Computed values

crystal, symmetry, case, functional, remark, result, lab value
titanium tin nitride Ti3SnN2, No. 194, (0001) face, r2SCAN meta-GGA, -, work function 4.9 eV, -
tungsten dioxide (011), No. 4, -, r2SCAN+U, may be polar, surface energy 1.6 J/m2, -
Ti5Ta2N8, P-1, -, GGA-PBEsol, -, bulk modulus 281 GPa, -
B3C26N3, No. 160, -, r2SCAN+D4, -, net moment 0.0 μB/atom, -
Ca7BeMn8Te8O48, P1, (011) surface, r2SCAN+U, may be polar, surface energy 1.2 J/m2, -
Sb2P3N7, No. 113, -, r2SCAN+rVV10, -, volume 12 Å³/atom, -
Ce2N, R-3m, -, r2SCAN meta-GGA, -, bulk modulus 39 GPa, -
GdCd5AlSn5Sb3As9, P1, -, HSEsol, the magnetic order is undecided, largest atomic moment 7.03 μB; magnetisation 0.12 T; lead of parallel spins over the best other order -1 meV per magnetic atom, -
titanium nitride Ti7N8, No. 42, (010) face, r2SCAN meta-GGA, -, surface energy 1.4 J/m2, -
sodium manganese vanadium chloride Na18MnV5Cl36, No. 3, -, HSE06 hybrid DFT, -, energy of formation -1.8 eV/atom, -
tin oxide Sn5O6, No. 14, (21-1) face, r2SCAN meta-GGA, -, surface energy 0.6 J/m2, -
yttrium nickel phosphide YNi2P2, No. 139, -, r2SCAN meta-GGA, -, energy of formation -1.1 eV/atom, -
Er-Pt compound Er3Pt, No. 62, -, r2SCAN meta-GGA, -, density 10.95 g/cm³; states at Fermi level 0.93 per eV per atom, -
cesium potassium lanthanum fluoride Cs2KLaF6, No. 14, -, r2SCAN meta-GGA, -, energy of formation -3.5 eV/atom, -
Ca-Hg compound CaHg2, No. 191, -, r2SCAN meta-GGA, -, volume 25 Å³/atom, -
titanium dioxide, No. 47, -, r2SCAN meta-GGA, -, energy of formation -3.3 eV/atom, TiO2 (phase not stated): formation enthalpy -944.7 kJ/mol (298 K)
In3Te2Se2 (101), No. 12, -, r2SCAN+rVV10, -, work function 4.5 eV, -
bismuth tungstate, No. 41, -, HSE06 hybrid DFT, -, calculated least direct gap 3.55 eV; calculated band gap with spin-orbit coupling 3.52 eV; density 9.11 g/cm³; energy above competing phases -37 meV/atom, Bi2WO6 (Pca21): density 9.5 g/cm³
AgCuBeSiTe4, No. 82, -, HSE06 hybrid DFT, -, volume 27 Å³/atom, -
Mn13Ge2I24 (10-10), No. 147, -, r2SCAN+U+rVV10, -, surface energy 0.3 J/m2, -
CaTi2O4-type magnesium aluminate, -, -, "HSE06, of the electrons alone, at long wavelengths", -, birefringence 0.024; refractive index 1.753, "MgAl2O4 (Fd-3m): refractive index 1.718 (powder, at 589 nm, grain immersion)"
MoZn4In8Sn3Sb15O, Pm, -, HSE06 hybrid DFT, -, calculated band gap 0.0 eV, -
tin germanide SnGe9, No. 4, -, r2SCAN+rVV10, -, density 5.43 g/cm³; energy above competing phases 24 meV/atom; cohesive energy 3.98 eV/atom, -
L12 Pt3Ga, -, -, r2SCAN meta-GGA, -, bulk modulus 241 GPa, -
HgZn2Be3Te6, Pmc21, -, r2SCAN meta-GGA, -, shear modulus 29 GPa; Young's modulus 72 GPa, -
Ag17PdF9, P3m1, -, r2SCAN meta-GGA, -, energy of formation -0.8 eV/atom, -
cadmium beryllium sulfide Cd3BeS8, No. 146, -, G0W0@r2SCAN (with r2SCAN's spin-orbit coupling added), -, calculated least direct gap by G0W0 with spin-orbit coupling 3.07 eV; calculated excess of the least direct gap over the band gap by G0W0 with spin-orbit coupling 0.34 eV, -
Li-W-Mo-Al compound Li2WMoAl4, No. 123, -, r2SCAN meta-GGA, -, volume 15 Å³/atom, -
SbC2N2F5 (011), No. 63, -, r2SCAN+rVV10, -, surface energy 0.2 J/m2, -
Ag6GeO4(SO4), No. 141, -, r2SCAN meta-GGA, -, bulk modulus 80 GPa, -
NaLiCdSnS4 (112), No. 10, -, "band alignment (HSE06, as a correction to r2SCAN+rVV10)", -, margin for making hydrogen at pH 7 by HSE06 -0.52 eV; margin for making oxygen at pH 7 by HSE06 0.63 eV; limiting margin for splitting neutral water by HSE06 at the most stable face -0.52 eV, -
NaSr4Ni6Cd, P-3m1, -, r2SCAN+rVV10, -, volume 26 Å³/atom, -